Ti2InC (P63/mmc) | vdW-DF-cx | volume 15 Å³ per atom
3R-copper indium oxide | BEEF-vdW | volume 14 Å³ per atom [experimental value: volume = 13.60 Å³/atom (diffraction)]